{"formula": "Al2Ca3Ga4(010)", "sg": "C2/m", "case": "4.4 Å thick film", "xc": "LDA", "remark": "doubtful: it includes the strain energy of another functional's geometry", "specific surface energy [J m⁻²]": 1.05}
{"formula": "HfNTi(11-20)", "sg": "P3m1", "case": "15.5 Å thick film", "xc": "PBEsol", "vacuum work function [eV]": 3.20}
{"formula": "WZ AlAs", "measured": "AlAs (zinc blende, F-43m): electron mass 0.71 m_e (density-of-states)", "xc": "PBEsol", "electron effective mass m* [m₀]": 0.30}
{"formula": "AsN2U2", "sg": "P-3m1", "case": "neutral Vac_U, 30-atom host supercell", "xc": "HISS", "net spin magnetic moment per cell [μ_B]": 12, "largest atomic spin magnetic moment [μ_B]": 1.471}
{"formula": "YInSe3", "sg": "P3m1", "case": "Sb substituting for Se (next to 1 In), 1 in 27", "xc": "rVV10", "net spin magnetic moment per cell [μ_B]": 1, "largest atomic spin magnetic moment [μ_B]": 0.285}
{"formula": "Ni3Pt", "sg": "I4/mmm", "case": "neutral Vac_Pt, 32-site supercell, μ_Ni at the Ni-rich limit", "xc": "PET-OMat-S (machine-learned potential)", "energy of formation [eV]": 1.72}
{"formula": "Cu3Mg2Si4Sr2Zn", "sg": "Cm", "xc": "PET-OMat-S (machine-learned potential)", "mean atomic volume [Å^3/atom]": 18.9}
{"formula": "CuGe2P3", "sg": "Imm2", "case": "neutral P interstitial, 30-atom cell", "xc": "LDA", "density of states N(E) averaged over approximately EF ± 0.4 eV [states/eV per atom]": 0.151}
{"formula": "Ag2In3(100)", "sg": "C2/m", "case": "4.5 Å thick film", "xc": "HISS", "remark": "doubtful", "density of states N(E) averaged over approximately EF ± 0.2 eV [states/eV per atom]": 0.338}
{"formula": "CdHg4S2Se3(100)", "sg": "Imm2", "case": "8.5 Å thick film", "xc": "PBEsol", "CBM depth below vacuum [eV]": 4.76}
{"formula": "Br6GeMn2", "sg": "C2/m", "case": "nanosheet, 1 layer thick", "xc": "rMS-RPBEl", "ionization potential [eV]": 6.19}
{"formula": "hcp Al", "case": "Sn_Al, sublattice concentration 1/48", "xc": "r²SCAN+SOC", "remark": "doubtful: it includes the strain energy of another functional's geometry", "substitutional energy [eV]": 1.19}
{"formula": "RhPd3Te6", "sg": "R3", "case": "neutral Te vacancy (site 1 of 2), 30-atom cell", "xc": "HSE06", "density of states N(E) averaged over approximately EF ± 0.4 eV [states/eV per atom]": 0.442}
{"formula": "Ga2In3Mg4", "sg": "C2/m", "case": "neutral Mg_In (next to 4 In and 8 Mg), 36 atoms per supercell, pure elements as reference", "xc": "PBEsol", "energy of formation [eV]": 0.15}
{"formula": "Hf2TiS5Se", "sg": "Cm", "xc": "r²SCAN+D3(BJ)", "enthalpy of formation [eV/atom]": -1.73}
{"formula": "Sn5CdTe3Se3", "sg": "P1", "xc": "HSE06", "remark": "doubtful: the cells may differ in a second way, such as a distortion that only some of them made, so their differences needn't come from the stated change", "calculated band gap Eg [eV]": 0.69}
{"formula": "MgPd4Sb3Sr2", "sg": "P-4m2", "case": "neutral Vac_Sb (5-fold site), 30-atom host supercell", "xc": "r2SCAN", "density of states N(E) averaged over approximately EF ± 0.4 eV [states/eV per atom]": 0.397}
{"formula": "CuFe4NiO8", "sg": "C2/m", "case": "Mn_Fe (4-fold site), dopant: Mn, 12.5%", "xc": "PBEsol+DMFT", "largest screened d-shell local moment in the paramagnetic phase [μ_B]": 4.690, "largest instantaneous d-shell magnetic moment [μ_B]": 4.721}
{"formula": "Bi3La7N2(100)", "sg": "Cmmm", "case": "7.7 Å thick film", "xc": "PET-MAD-S 1.6 (machine-learned potential)", "specific surface energy [J m⁻²]": 0.67}
{"formula": "FrAlGe", "sg": "P4/nmm", "case": "As substituting for Ge, 1 in 8", "xc": "PBEsol", "substitutional energy [eV]": -0.73}
{"formula": "HfAs", "sg": "Cmcm", "case": "(110) surface, 10.0 Å film", "xc": "HSE06", "remark": "doubtful: it includes the strain energy of another functional's geometry", "specific surface energy [J m⁻²]": 1.68}
{"formula": "TiNbAl2", "sg": "I-4m2", "case": "Si substituting for Al (site 1 of 2), 1 in 18", "xc": "r2SCAN", "density of states N(E) averaged over approximately EF ± 0.4 eV [states/eV per atom]": 0.613}
{"formula": "Fe2NiPt(100)", "sg": "I-4m2", "case": "5.5 Å thick film", "xc": "HSE06", "calculated band gap Eg [eV]": 0.00}
{"formula": "BiCr4Se8", "sg": "R-3m", "case": "neutral B_i, 26-atom host supercell", "xc": "r²SCAN+rVV10", "density of states N(E) averaged over approximately EF ± 0.4 eV [states/eV per atom]": 0.255, "spin polarisation near the Fermi level [%]": 57.76, "net spin magnetic moment per cell [μ_B]": 23.36, "largest atomic spin magnetic moment [μ_B]": 3.245}
{"formula": "LaAuGe", "case": "(11-20) film, about 9 Å thick (on the ordered crystal's own axes), with Cu for the outermost Au", "xc": "PBEsol", "density of states N(E) averaged over approximately EF ± 0.2 eV [states/eV per atom]": 0.639}
{"formula": "HgSe2Te2Zn3", "sg": "P3m1", "case": "Sb_Se (next to 4 Zn), sublattice concentration 1/8", "xc": "r2SCAN", "lattice parameter a [Å]": 4.228, "lattice parameter c [Å]": 14.21, "avg. dopant–NN distance (4 neighbors) [Å]": 2.559, "relative change in volume per atom [%]": 1.002}
{"formula": "SSeSn", "sg": "P6_3mc", "case": "nanosheet, number of layers: 3", "measured": "SSeSn (alloy, P-3m1): band gap 1.59 eV (nanostructure, diffuse reflectance)", "xc": "PBE0@PBE", "calculated band gap Eg [eV]": 1.84}
{"formula": "V9Ir", "sg": "C2/m", "case": "(010) surface, 6.3 Å film", "xc": "SevenNet-0 (machine-learned potential)", "specific surface energy [J m⁻²]": 2.71}
{"formula": "AuBa2Si(11-20)", "sg": "R3m", "case": "8.9 Å thick film", "xc": "PBEsol", "vacuum work function [eV]": 2.53}
{"formula": "IrCo5Ni", "sg": "I4mm", "xc": "PBEsol", "remark": "without LO-TO splitting", "highest phonon wavenumber at q = 0 (without LO–TO splitting) [cm-1]": 264}
{"formula": "CdHg5Se6", "sg": "P31m", "xc": "PBEsol", "bulk modulus K [GPa]": 51}
{"formula": "Al2In3P3Sb2(010)", "sg": "Cm", "case": "6.3 Å thick film", "xc": "HSEsol", "calculated minimum vertical band gap [eV]": 1.157}